First-principles data

We ran HSE06 on LiEuH3 (space group Pm-3m) and found that its theoretical band gap is 0.80 eV. When monoclinic KSi3AsSe5 (space group Cm) is calculated with HSE06, the theoretical band gap is 2.33 eV. When triclinic BiB2O3F3 (space group P1) is calculated with HSE06, the theoretical band gap is 5.84 eV. When orthorhombic RaRbBr3 (space group Pnma) is calculated with HSE06, the theoretical band gap is 4.97 eV. We ran r2SCAN+U on tetragonal CoKRb2F6 (space group P4/m) and found that its theoretical band gap is 2.60 eV. We ran r2SCAN+D4 on CdWCl6 (space group P-6m2) and found that its theoretical band gap is 0.87 eV. We ran HSE06 on BaF2 (space group P42/mnm) and found that its theoretical band gap is 7.91 eV. As measured, BaF2 (cubic fluorite, Fm-3m) has a band gap of 11.0 eV. We ran r2SCAN on tetragonal AuFeI4 (space group I-4) and found that its theoretical band gap is 0.91 eV. We ran HSE06 on tetragonal lead bismuth oxyiodide (PbBiO2I) (space group P4/nmm) and found that its theoretical band gap is 0.54 eV. Measurements on PbBiO2I (tetragonal, I4/mmm) find a band gap of 1.92 eV (powder, UV-Vis diffuse reflectance). When BeIF (space group P21/c) is calculated with an optimally tuned hybrid with spin-orbit coupling, the theoretical band gap is 7.70 eV. We ran r2SCAN+U on orthorhombic TiFeRb2O4 (space group Fddd) and found that its theoretical band gap is 1.74 eV. We ran r2SCAN on monoclinic PtKSbTe4 (space group P2/m) (non-spin-polarized) and found that its theoretical band gap is 0.00 eV. When Th2IBrCl6 (space group C2) (start: HSE06) is calculated with GW (G0W0@HSE06), the theoretical band gap is 5.60 eV. When tetragonal MnCoS2 (space group I-42d) is calculated with HSE06, the theoretical band gap is 2.31 eV. When orthorhombic HgNa2F4 (space group Pbam) is calculated with r2SCAN, the theoretical band gap is 2.74 eV. When monoclinic AuAcN (space group P21/c) is calculated with r2SCAN+rVV10, the theoretical band gap is 0.00 eV. When cubic SnZnOsTi (space group F-43m) is calculated with r2SCAN, the theoretical band gap is 0.00 eV. We ran HSE06+D3 on cubic Hg3Te2Cl2 (space group I213) and found that its theoretical band gap is 2.80 eV. Experimentally, Hg3Te2Cl2 (I213) has a band gap of 2.63 eV (295 K, absorption edge). When 1T-Ta2CS2 (space group P-3m1) is calculated with PBE, the theoretical band gap is 0.00 eV. When orthorhombic Cd2MgS3 (space group Imm2) is calculated with HSE06 with spin-orbit coupling, the theoretical band gap is 2.80 eV. We ran r2SCAN on rhombohedral Ni4Co9H3 (space group R-3m) and found that its theoretical band gap is 0.00 eV. When KMo2Cl4F3 (space group C2) is calculated with HSE06, the theoretical band gap is 3.73 eV. When cubic RuBa2Cl6 (space group Fm-3m) is calculated with r2SCAN+rVV10, the theoretical band gap is 1.80 eV. We ran r2SCAN on hexagonal CuBa2SbTe (space group P63/mmc) and found that its theoretical band gap is 0.51 eV.